Task: estimate the PET-OMat-S (machine-learned potential) result for Pb3O4 in Pbam (-0.75% biaxial strain in the (100) plane).
Answer: cell volume per atom 17.6 Å³/atom
Measurements on unstrained Pb3O4 (P42/mbc) find a volume of 18.20 Å³/atom (293 K, diffraction).

Q: What does HSE06 give for SnCdLi<sub>2</sub>Se<sub>2</sub>Te<sub>2</sub> in C2, no. 5?
A: The cell volume per atom is 29.3 Å³/atom.

Q: What does r2SCAN give for TiMo2RuN2 in Imm2?
A: The cell volume per atom is 11.7 Å³/atom.

Q: What does PBEsol give for ordered RhCd<sub>0.5</sub>Mg<sub>1.5</sub> in Cmmm, no. 65?
A: The cell volume per atom is 16.1 Å³/atom.

Task: estimate the rev-vdW-DF2 result for SnGeSTe in Pmn2<sub>1</sub>, no. 31.
Answer: cell volume per atom 26.6 Å³/atom

Q: What does r2SCAN+D3(BJ)-ATM give for K<sub>2</sub>RbFrOCl<sub>2</sub> in I4mm, no. 107?
A: The cell volume per atom is 32.1 Å³/atom.

Q: What does r2SCAN give for Ga<sub>2</sub>Ag<sub>2</sub>S<sub>3</sub>Te in C2, no. 5 (-3% biaxial strain in the (001) plane)?
A: The cell volume per atom is 22.9 Å³/atom.

Task: estimate the LAK result for AlVW in P3m1.
Answer: cell volume per atom 15.0 Å³/atom

Q: What does PBEsol+D3(BJ) give for Al<sub>2</sub>GaBP<sub>4</sub> in Pmm2, no. 25?
A: The cell volume per atom is 17.6 Å³/atom.

Task: estimate the PBEsol+D3(BJ) result for GaKGeSeS<sub>3</sub> in P1, no. 1.
Answer: cell volume per atom 25.0 Å³/atom

Q: What does CHGNet 0.3.0 (machine-learned potential) give for Lu<sub>4</sub>PbBaO<sub>8</sub> in Amm2, no. 38 (+1.5% biaxial strain in the (001) plane)?
A: The cell volume per atom is 15.1 Å³/atom.

Q: What does LAK give for Sr2AgAs in R-3m?
A: The cell volume per atom is 36.1 Å³/atom.

Q: What does r2SCAN give for Al<sub>4</sub>InPtY in P4/mmm, no. 123?
A: The cell volume per atom is 19.1 Å³/atom.

Task: estimate the HSE06 result for AlInPAs in R3m, no. 160.
Answer: cell volume per atom 24.3 Å³/atom

Task: estimate the r2SCAN result for SbSe5 in P2/m.
Answer: cell volume per atom 25.5 Å³/atom

Q: What does WC give for ordered Al<sub>0.5</sub>Ga<sub>1.5</sub>S<sub>3</sub> in P1, no. 1?
A: The cell volume per atom is 21.5 Å³/atom.

Task: estimate the PBEsol result for hexagonal-diamond germanium in P6<sub>3</sub>/mmc, no. 194 (-2% uniaxial strain along [1-100]).
Answer: cell volume per atom 22.7 Å³/atom
When unstrained Ge (Fd-3m) is measured, the volume is 22.63 Å³/atom (298 K, diffraction).

Task: estimate the vdW-DF3-opt2 result for PbZnLiNaSe<sub>4</sub> in Pc, no. 7.
Answer: cell volume per atom 27.7 Å³/atom

Task: estimate the HSE06 result for AlInLi<sub>2</sub>S<sub>4</sub> in I-42m, no. 121.
Answer: cell volume per atom 21.0 Å³/atom

Task: estimate the r2SCAN result for Zn<sub>2</sub>Cd<sub>4</sub>S<sub>3</sub>Se<sub>3</sub> in P3m1, no. 156.
Answer: cell volume per atom 25.0 Å³/atom

Q: What does N12 give for Sc<sub>4</sub>SbTe<sub>4</sub> in C2/m, no. 12 (-3% uniaxial strain along [001])?
A: The cell volume per atom is 25.7 Å³/atom.

Q: What does r2SCAN give for ScNiCu in Imma?
A: The cell volume per atom is 14.0 Å³/atom.

Task: estimate the r2SCAN+D3(BJ)-ATM result for brookite titanium dioxide.
Answer: cell volume per atom 10.7 Å³/atom
In experiments on it, the volume is 10.72 Å³/atom (diffraction).

Task: estimate the LDA result for chalcopyrite ZnGeSb<sub>2</sub> in I-42d, no. 122 (-1.5% biaxial strain in the (001) plane).
Answer: cell volume per atom 26.9 Å³/atom